Simulation summary

Li4Ti2SiGeO10 in No. 115 / WC / CBM effective mass 2.15 m_0
TiMo3Se8 in P-6m2 / r2SCAN+rVV10 / V/N 21.0 Å³/atom
HfZrGe2O8 in No. 82, +2% biaxial strain in the (001) plane, other dimensions held / PBE / average nearest-neighbor distance ⟨dNN⟩ 1.876 Å / shortest Zr–X distance (X in the first shell) 2.186 Å / maximum distance from Zr to its first-shell neighbors 2.313 Å
MgZn2Te3 in No. 156, -0.8% biaxial strain in the (11-20) plane / r2SCAN / length of lattice vector a 4.373 Å / cell length c 21.54 Å / mass per unit volume 4.970 g/cc / average nearest-neighbor distance ⟨dNN⟩ 2.659 Å / shortest Mg–X distance (X in the first shell) 2.731 Å / maximum distance from Mg to its first-shell neighbors 2.788 Å
zinc aluminate, nanosheet / HSE06@PBE / computed E_gap 3.71 eV
Ba3ZrSn2O9 in No. 123, -1.2% biaxial strain in the (001) plane / PBE (remark: without LO-TO splitting) / top zone-centre optical mode 665 cm⁻¹
MnSbTe3 in No. 12 / PBE / largest single-site spin moment (m_max) 2.957 μ_B
Sc2LuAlO6 in P-6m2, at 3 GPa / PBEsol / reciprocal of the direction-averaged inverse hole effective mass 1.216 m_0
TiCu in No. 187 / revTPSS (remark: doubtful: it includes the strain energy of another functional's geometry) / formation enthalpy 0.14 eV/atom [experiment: TiCu (P4/nmm): formation enthalpy = -22.25 kJ/mol (calorimetry)]
ZrS2 in P21/c / GFN1-xTB (tight binding) (remark: doubtful) / CBM effective mass 3.21 m_0
Cs4Rb2Mn2O7 in No. 14 / PBE+U / formation enthalpy -1.70 eV/atom
LiPbN in No. 131, at 4.5 GPa / PET-MAD-S 1.6 (machine-learned potential) / lowest optical-branch frequency at the BZ center (negative for an imaginary mode) -171.8 cm⁻¹
Cs2CdPbBr6 in No. 123 / PBEsol / V/N 36.9 Å³/atom
Mo3Re in P4/mmm / PBEsol / V/N 15.2 Å³/atom
α′-Ag3In in Pm-3m, at 20 GPa / CHGNet 0.3.0 (machine-learned potential) / lowest optical-branch frequency at the BZ center (negative for an imaginary mode) 117.2 cm⁻¹
Na3BiSe3 in No. 198 / HSE06 / computed E_gap 2.55 eV
RhZr in No. 221, on the lattice of CuZr / PBE / mean density of states in a window of roughly ±0.2 eV centred on EF 0.945 states/eV per atom / ⟨vF⟩ 5.516 10⁵ m/s
BaPd2PSb in No. 99 / PBE / formation enthalpy -0.73 eV/atom
Bi2SeTe2, nanosheet / PET-OMat-S (machine-learned potential) (remark: without LO-TO splitting) / top zone-centre optical mode 154 cm⁻¹
WMoS2Te2 in No. 187, +2.25% shear strain between [11-20] and [0001] / MACE-MPA-0+D3(BJ) (machine-learned potential) / lowest optical-branch frequency at the BZ center (negative for an imaginary mode) 15.30 cm⁻¹
Sr2HfSnO6 in No. 87 / PBE / computed Eg (direct) 4.300 eV
EuBaTi2O6 in No. 123 / PBEsol / magnetic moment 0.68 μB/atom
Al3PAs2 in No. 156 / PBEsol / V/N 22.1 Å³/atom
MgY2NiAg in No. 65 / PET-OMat-S (machine-learned potential) / lowest optical-branch frequency at the BZ center (negative for an imaginary mode) 61.39 cm⁻¹
Ta3NbC4 in No. 12, +0.5% uniaxial strain along [001] / PBEsol / mean density of states in a window of roughly ±0.2 eV centred on EF 0.332 states/eV per atom
GaNbC2 in No. 186, +1.5% biaxial strain in the (11-20) plane / LAK / computed E_gap 0.45 eV
PdAgCu2 in No. 123, +0.75% biaxial strain in the (001) plane / PBEsol / length of lattice vector a 3.963 Å / cell length c 3.441 Å / mass per unit volume 10.49 g/cc / average nearest-neighbor distance ⟨dNN⟩ 2.624 Å / shortest Cu–X distance (X in the first shell) 2.624 Å / maximum distance from Cu to its first-shell neighbors 2.802 Å
Ga5InP2As4 in No. 146 / MACE-MPA-0 (machine-learned potential) / shear modulus (VRH average) 32.09 GPa / Young's modulus E in the Hill approximation 82.80 GPa / elastic stiffness coefficient c11 111.2 GPa / elastic stiffness coefficient c12 50.26 GPa / elastic stiffness coefficient c13 32.85 GPa / elastic stiffness coefficient c33 137.4 GPa
ScIn2GaO6 in R3, +2.4% biaxial strain in the (0001) plane, other dimensions held / PBE / elastic strain energy 16.16 meV per atom / mean biaxial stress (tension positive) 9.064 GPa
Hf2ZrTiO8 in No. 115 / PBE / formation enthalpy -3.25 eV/atom
SnMgO2 in P4/nmm / LDA / V/N 16.6 Å³/atom
tetragonal perovskite strontium hafnate / PBE / mass per unit volume 7.457 g/cc / average nearest-neighbor distance ⟨dNN⟩ 2.199 Å / length of lattice vector a 5.789 Å / cell length c 8.350 Å / mean distance d_avg of the 6 nearest atoms from the Hf site 2.093 Å [experiment: SrHfO3 (perovskite): density = 7.74 g/cm³ (from unit-cell volume)]